Simulation summary

Formula & Space group & Case & Theory & Remark & Result & experiment \\
\hline
orthorhombic lanthanum tantalate & - & neutral $\mathrm{H_{i}}$ defect, 24-atom supercell, elemental reference states & DFT (PBEsol) & - & E$_{form}$ 1.21 eV & - \\
LiScS2 & R-3m & O substituting for S, 1 in 26 & DFT (r2SCAN) & - & substitution energy -1.91 eV & - \\
B2 AlRu & Pm-3m & Mn substituting for Ru, 1 in 16 & DFT (PBE) & - & spin polarisation near the Fermi level 1.17 % & - \\
SrMn$_{2}$As$_{2}$ & P$\bar{3}$m1 & $\mathrm{Al_{As}}$ defect, 1 in every 12 substituted & MACE-MPA-0 (machine-learned potential) & not the ground state & substitution energy 2.16 eV & - \\
MnPtAs & F$\bar{4}$3m & - & DFT (PBE) & - & net magnetization 1.33 μB/atom & - \\
TiPtSi2 & Pmc21 & (010) surface, 13.3 Å film & optB86b-vdW & - & DOS near E$_{F}$ (about ±0.2 eV) 0.516 states/eV per atom & - \\
Sn2SeTe & R-3m & (11-20) surface, 6.5 Å film & LAK & doubtful: it includes the strain energy of another functional's geometry & surface formation energy 0.36 J/m2 & - \\
Sc3InN4 & P4/mmm & O substituting for N (next to 1 In and 5 Sc), 1 in 16 & DFT (PBEsol) & - & substitution energy -2.81 eV & - \\
Y$_{3}$NbO$_{7}$ & Cmcm & - & DFT (PBEsol) & - & ρ 5.510 g/cm^3; mean nearest-neighbour (NN) spacing 2.083 Å; unit-cell parameter a 7.343 Å; cell length b 10.42 Å; lattice constant c 7.432 Å; average nearest-neighbor distance around Nb (CN = 6) 1.976 Å & - \\
2H-SiC & P63mc & neutral Si vacancy, 36-atom cell & DFT (PBEsol) & doubtful & net spin magnetic moment per cell 0.225 Bohr magnetons; largest atomic spin magnetic moment 0.219 Bohr magnetons & - \\
Sn2SSe2Te & Pm & - & r²SCAN+D3(BJ) & - & mean layer spacing 6.348 Å & - \\
ordered Mg$_{0.8}$Zn$_{0.2}$O & Immm & (001)-oriented surface, 22.1-Å-thick slab & PBEsol+D3(BJ) & - & E$_{vac}$ − E$_{CBM}$ 2.39 eV & - \\
zinc silicon nitride & R3m & - & DFT (PBE) & - & directionally averaged hole effective mass (harmonic mean) 0.587 m₀ & - \\
α-GeTe & R3m & (11-20) surface, 8.3 Å film & HSE06@PBE & - & calculated minimum vertical band gap 1.040 eV & - \\
Ge3Si3N8 & R-3m & neutral Ge vacancy (4-fold site), 28-atom cell, from the pure elements & DFT (PBEsol) & - & E$_{form}$ 8.18 eV & - \\
Ni3Sn4 & C2/m & - & PET-OMat-S (machine-learned potential) & - & average volume per atom 18.2 Å3/atom & volume 17.86 Å³/atom (diffraction) \\
KNa3Se2 & P-4m2 & - & B3LYP & - & calculated E$_{g}$ 3.31 eV & - \\
AlAsN$_{2}$O & Cc & (010)-oriented surface, 11.6-Å-thick slab & DFT (PBEsol) & - & VBM depth below vacuum 6.40 eV & - \\
YScInN$_{3}$ & Imm2 & (010)-oriented surface, 7.1-Å-thick slab & DFT (PBE) & - & mean nearest-neighbour (NN) spacing 2.292 Å; film thickness (nucleus to nucleus) 4.716 Å; shortest interatomic distance 2.228 Å & - \\
ordered In$_{0.5}$Ga$_{0.5}$N & P3m1 & (11$\bar{2}$0)-oriented surface, 5.0-Å-thick slab & DFT (PBEsol) & - & VBM depth below vacuum 5.34 eV & - \\
AlTaO4 & P2/c & (001) surface, 4.9 Å film & DFT (PBEsol) & - & surface formation energy 1.46 J/m2 & - \\
wurtzite MgTe & P63mc & (11-20) surface, 6.9 Å film & DFT (PBE) & - & E$_{vac}$ − E$_{CBM}$ 3.13 eV & - \\
SnPtSe4 & P2/m & sheet, 1 layer & PBE+D3(BJ) & - & cleavage energy E$_{cl}$ 0.49 J/m2 & - \\
FeCoNi & Imm2 & (010)-oriented surface, 5.3-Å-thick slab & DFT (PBEsol) & - & DOS near E$_{F}$ (about ±0.2 eV) 1.263 states/eV per atom; spin polarisation near the Fermi level -70.19 %; largest atomic spin magnetic moment 2.837 Bohr magnetons & - \\
Li$_{2}$AgSn$_{2}$ & I4$_{1}$/amd & (001)-oriented surface, 5.0-Å-thick slab & WC & - & workfunction 3.32 eV & - \\
In$_{3}$GaAs$_{2}$Sb$_{2}$ & Cm & (010)-oriented surface, 4.4-Å-thick slab & DFT (PBEsol) & - & calculated minimum vertical band gap 1.500 eV & - \\
BiSbTe$_{3}$ & - & $\mathrm{As_{Te}}$ defect (next to 2 Bi and 1 Sb) in a sheet, 1 in every 12 substituted & DFT (PBE) & - & unit-cell parameter a 4.311 Å; cell length b 7.523 Å; height difference Δz between the highest and lowest atoms 7.603 Å; mean distance between the dopant and its 3 nearest neighbours 2.808 Å; relative change in area per atom -1.949 % & - \\
InGaSSe & P-3m1 & - & PET-OMAD-S (machine-learned potential) & doubtful: it includes the strain energy of another functional's geometry & enthalpy of formation -0.51 eV per atom & - \\
ordered W$_{0.5}$Mo$_{0.5}$Te$_{2}$ & Cm & - & PBE+D3(BJ) & - & frequency of the lowest Γ-point optical mode (negative values denote imaginary frequencies) 72.78 cm-1 & - \\
Li$_{2}$TaNbO$_{6}$ & R3 & $\mathrm{Pd_{Li}}$ defect (site 2 of 2), 1 in every 8 substituted & HSEsol & - & calculated electronic gap between occupied and empty levels 2.057 eV; net spin magnetic moment per cell 1 Bohr magnetons; largest atomic spin magnetic moment 0.815 Bohr magnetons & - \\
Au$_{4}$Ag & R$\bar{3}$m & - & DFT (PBEsol) & - & DOS near E$_{F}$ (about ±0.2 eV) 0.271 states/eV per atom & - \\
alpha-quartz silica & P3$_{2}$21 & $\mathrm{N_{O}}$ defect, x_N = 5.56% & DFT-LDA & - & net spin magnetic moment per cell 1 Bohr magnetons; largest atomic spin magnetic moment 0.281 Bohr magnetons & - \\